{"compound": "Co4Ge", "space_group": "C2/c", "method": "r²SCAN", "electronic density of states near the Fermi level (within about 0.2 eV) [states/eV per atom]": 0.618, "spin polarization near EF [%]": -49.77, "largest local magnetic moment (spin contribution) [Bohr magnetons]": 1.822}
{"compound": "delta′-dititanium nitride", "space_group": "I4₁/amd, tetragonal", "system": "-1.2% strain applied along the [001] axis", "method": "GFN1-xTB (tight binding)", "average volume per atom [A^3/atom]": 12.2, "lab value": "unstrained Ti2N (I41/amd): volume 12.58 Å³/atom (diffraction)"}